Calculated properties

GGA-PBE gives a two-dimensional crystal of carbon (εyy = +1%, other strain components zero, y in-plane and ⊥ shortest lattice vector) (remark: doubtful: the k-mesh, or the interpolation on it, may be too coarse; without LO-TO splitting) a highest optical phonon frequency at Γ of 1561 cm^-1.
GGA-PBEsol gives cubic ordered Cd₀.₅Mg₀.₅Ga₂O₄ (space group #216) (+1% (001) biaxial strain) (remark: doubtful) a harmonic average of the effective mass of holes over crystal directions of 1.026 m₀.
SevenNet-l3i5 (machine-learned potential) predicts that orthorhombic RuIr₂NbO₈ (space group #35) (-0.5% (001) biaxial strain) has an E_strained − E_unstrained of 0.434 meV atom⁻¹ and a direction-averaged in-plane stress σip (positive for tension) of -1.259 GPa.
r²SCAN predicts that rhombohedral Ir₄Cd (space group #166) (+1.5% (0001) biaxial strain) has a relative change in the (0001) interplanar spacing of -0.970 %.
PBE+D3(BJ) predicts that W3MoS8 (space group Imm2) (-1% biaxial strain in the (010) plane) has a harmonic average of the effective mass of holes over crystal directions of 0.702 m₀, an E_strained − E_unstrained of 3.483 meV atom⁻¹ and a direction-averaged in-plane stress σip (positive for tension) of -3.094 GPa.
HSE06@PBE predicts that hexagonal zinc sulphide (space group #186) (+1.6% (0001) biaxial strain) has a calculated band gap Eg of 3.20 eV. Experimentally, unstrained ZnS (phase not stated) has a band gap of 3.54 eV (300 K, direct).
LDA gives rhombohedral gallium(II) sulfide (space group #160) (lattice fixed to that of GaSe) a calculated min. direct gap of 0.618 eV. As measured, unstrained GaS (P63/mmc) has a smallest direct gap of 2.92 eV (modulated reflectance at room temperature).
GFN1-xTB (tight binding) predicts that rhombohedral CSi₅N₈ (space group #166) has an elastic stiffness c11 of 416.6 GPa, an elastic stiffness c12 of 249.0 GPa, an elastic stiffness c13 of 123.0 GPa, an elastic stiffness c33 of 566.7 GPa and an elastic stiffness c44 of -404.6 GPa.
RPBE predicts that orthorhombic La₂CdSi (space group #38) has an average electron speed at the Fermi level of 1.969 10⁵ m/s.
LDA gives HfZrNbN3 (space group I4mm) (-1% biaxial strain in the (110) plane) (remark: doubtful: the average over energy may be far from the value at the Fermi level itself, and can even change the other way) an electronic density of states near the Fermi level (within about 0.2 eV) of 0.326 states/eV per atom.
GGA-PBEsol gives tetragonal NiRu (space group #123) an elastic stiffness c33 of 373.5 GPa, an elastic stiffness c44 of 197.5 GPa, a Poisson's ratio (Hill) of 0.299, an isotropic aggregate VP of 6.466 km/s, a transverse wave speed cT in a polycrystalline solid of 3.464 km/s and a Debye temperature derived from elastic moduli of 504.2 K.
GGA-PBEsol predicts that orthorhombic aluminium tantalate (space group #65) has a ΔEf of -2.98 eV/atom.
r²SCAN gives trigonal titania (space group #154) a calculated min. direct gap of 3.873 eV. In experiments on TiO2 (anatase, I41/amd), the smallest direct gap is 3.5 eV.
GGA-PBE predicts that a two-dimensional crystal of stannous oxide (+1.2% uniaxial strain along the shortest lattice vector) (remark: doubtful) has a harmonic average of the effective mass of holes over crystal directions of 4.693 m₀.
GGA-PBE gives face-centered cubic palladium an electronic density of states near the Fermi level (within about 0.2 eV) of 2.109 states/eV per atom, an average electron speed at the Fermi level of 2.957 10⁵ m/s, a Hill shear modulus of 41.86 GPa, a Young's modulus E in the Hill approximation of 116.2 GPa, an elastic stiffness c11 of 200.3 GPa and an elastic stiffness c12 of 159.5 GPa. Experimentally, it has a shear modulus of 43.44 GPa (fcc (A1)), a Young's modulus of 123 GPa (polycrystal, 293 K), a C11 of 234 GPa and a C12 of 176.1 GPa (fcc).
WC predicts that orthorhombic Ru₂IrNi (space group #25) ([100] axis strained by +1.5%, remaining dimensions unchanged) has an electronic density of states near the Fermi level (within about 0.2 eV) of 1.182 states/eV per atom and an average electron speed at the Fermi level of 3.111 10⁵ m/s.
SevenNet-0 (machine-learned potential) gives monoclinic RuCoNi₂Si₈ (space group #8) (remark: without LO-TO splitting) a highest optical phonon frequency at Γ of 340 cm^-1.
r²SCAN gives rhombohedral CoV₂RuO₆ (space group #146) (-1% (0001) biaxial strain) (remark: doubtful) an electronic density of states near the Fermi level (within about 0.2 eV) of 0.411 states/eV per atom, a spin polarization P close to the Fermi level of 99.97 %, a maximum local spin moment of 2.527 Bohr magnetons, an E_strained − E_unstrained of 1.354 meV atom⁻¹ and a direction-averaged in-plane stress σip (positive for tension) of -2.272 GPa.
GGA-PBEsol gives trigonal ordered Al₀.₅In₀.₅GaO₃ (space group #164) (-1% (0001) biaxial strain) a V/N of 10.6 Å^3/atom.
GGA-PBE predicts that rhombohedral PbSi₄CGe₄ (space group #160) has a V/N of 21.3 Å^3/atom.
GGA-PBEsol gives Fe (space group I4/mmm) (-0.8% uniaxial strain along [100]) a magnetic moment of 0.00 μB/atom. In the lab, Fe (bct, I4/mmm) shows a saturation moment per atom of 2.2 μB (40 K, 0.8 nm film on MgO(001), Au capped, polarised neutron reflection).
PBE+D3(BJ) gives trigonal ZrSn₄S₈Se₂ (space group #156) (biaxially strained by +1.5% in the (0001) plane, cell otherwise fixed) an average nearest-neighbor distance ⟨dNN⟩ of 2.616 Å, a shortest Se–neighbor distance in the first coordination shell of 2.702 Å and a maximum distance from Se to its first-shell neighbors of 2.703 Å.
LDA predicts that Cs3RbF4 (space group Cmmm) (remark: doubtful: it includes the strain energy of another functional's geometry) has a ΔEf of -2.82 eV/atom.
GFN1-xTB (tight binding) gives fluorite-type cobalt disilicide (space group #225) ([111] axis strained uniaxially by -3%) an E_strained − E_unstrained of 6.321 meV atom⁻¹ and an axial stress under uniaxial loading (tensile positive) of -5.177 GPa.
GGA-PBEsol gives hexagonal Nb₂CPb (space group #194) a ΔEf of -0.37 eV/atom.
HSE predicts that tetragonal Sr₂TiSnO₆ (space group #123) has a calculated min. direct gap of 3.851 eV.
PBE+U predicts that orthorhombic Mg₃B₂MnO₈ (space group #26) has a ΔEf of -2.79 eV/atom.
SevenNet-0 (machine-learned potential) predicts that tetragonal Ca₂CoVO₆ (space group #123) has a Hill shear modulus of 60.31 GPa, a Young's modulus E in the Hill approximation of 158.1 GPa, an elastic stiffness c11 of 207.6 GPa, an elastic stiffness c12 of 101.9 GPa, an elastic stiffness c13 of 99.32 GPa and an elastic stiffness c33 of 235.2 GPa.
GGA-PBEsol gives rhombohedral ZnAl (space group #166) a ΔEf of 0.02 eV/atom.
MEAM (force field) predicts that orthorhombic MnFeCo (space group #42) has a Debye temperature derived from elastic moduli of 390.2 K.
GGA-PBEsol gives trigonal CsTlSnF₆ (space group #156) (remark: doubtful) a me* of 1.19 m₀.
PBE+D3(BJ) gives orthorhombic SbVTe₄ (space group #31) (biaxially strained by -3% in the (001) plane, cell otherwise fixed) an electronic density of states near the Fermi level (within about 0.4 eV) of 0.670 states/eV per atom.